Computed values

crystal	symmetry	system	functional	result	experimental value
WGe2	I4/mmm, no. 139	under 3 GPa	DFT-PBEsol	density of states within about 0.2 eV of the Fermi energy 0.274 states/eV per atom; Fermi velocity averaged over the Fermi surface 4.675 10⁵ m/s	-
VSnS2Se2	P3m1, no. 156	under biaxial strain of -1% in the (0001) plane	PBE+D3(BJ)	V/N 21 Å^3/atom	-
CaCdS2O8	Amm2	-	GLLB-SC	calculated VBM–CBM gap 6.5 eV	-
Li2HfMoO6	R-3, no. 148	-	DFT (LDA)	total (electronic + ionic) dielectric constant 74	-
ordered ZnS0.5Se0.5	P3m1, no. 156	under 2 GPa	DFT-PBE	calculated min. direct gap 1.439 eV	-
low-temperature Li3AsO4	-	(001) biaxial strain, ε_∥ = +1.5%, ε_⊥ = 0	DFT-PBE	electron effective mass 0.60 m_0	-
CdSnSe2	P-6m2, no. 187	under 6 GPa	r2SCAN+rVV10	density of states within about 0.2 eV of the Fermi energy 0.448 states/eV per atom	-
CuAu-I ordered In0.5Ga0.5As	-	under biaxial strain of +1.5% in the (001) plane	DFT-PBE	strain component in the direction normal to (001) -1.438 %	-
SrCaNbTiO6	F-43m, no. 216	-	DFT-PBE	crystallographic density D_x 4.812 g cm⁻³; mean distance to the closest neighbouring atom 2.148 Å; lattice parameter along the a axis 7.953 Å	-
rock-salt TbAs	-	(001) biaxial strain, ε_∥ = -2.25%, ε_⊥ = 0	DFT-PBEsol	DOS(E_F) 2.723 states/eV per atom; Fermi velocity averaged over the Fermi surface 0.535 10⁵ m/s; spin polarisation of the electronic states near the Fermi level -94.96 %; maximum atom-resolved spin moment 5.816 μB; elastic strain energy 17.39 meV per atom; average in-plane stress (σ_xx + σ_yy)/2 (tensile > 0) -5.229 GPa	unstrained TbAs (Fm-3m): ordered moment = 7.7 μB (powder, for Tb, neutron diffraction)
TaMoW2	F-43m, no. 216	-	DFT-PBEsol	formation energy per atom -0.1 eV atom⁻¹	-
ordered SnSe0.4Te0.6	R-3m, no. 166	lattice parameters set to Ge5Se2Te3 values	DFT-r2SCAN	density of states within about 0.2 eV of the Fermi energy 0.100 states/eV per atom	-
VMn	Pm-3m	-	TPSS	calculated VBM–CBM gap 0.0 eV	-
K2TaBiO6	P4/mmm, no. 123	-	SCAN	density of states within about 0.2 eV of the Fermi energy 0.215 states/eV per atom	-
Ca3PI3	Pm-3m, no. 221	-	DFT-PBE	lowest zone-centre optic mode frequency (negative when imaginary) 27.11 cm⁻¹; ⟨ε_∞⟩ 5.806; n_∞ (orientational average) 2.409; Δn (n_e − n_o) 0.000	-
Li2HfWO6	R3, no. 146	-	vdW-DF-cx	hole conductivity effective mass (directional harmonic mean) 2.268 m_0	-